compound, space group, case, method, result, expt.
Sc2Pd3Al3, "P-4m2, tetragonal", "neutral antisite Al on the Pd sublattice (next to 6 Al, 2 Pd and 4 Sc), calculated in a cell of 32 atoms", DFT-PBEsol, density of states N(E) averaged over approximately EF ± 0.4 eV 0.658 states/eV per atom, -
CaN2, I4/mmm, "(100) surface, 8.9 Å film", DFT-r2SCAN, surface energy 0.74 J m⁻², -
beta-gallium(III) selenide (010) surface, -, 6.0 Å thick film, HSE06@PBE, calculated lowest direct bandgap 2.482 eV, "bulk Ga2Se3 (β, Cc): band gap 1.98 eV (300 K, electrical)"
Au, Im-3m, "(111) surface, 13.1 Å film", DFT-PBEsol, workfunction 5.08 eV, "Au (Fm-3m): work function 5.5 eV ((111) face, two-photon photoemission)"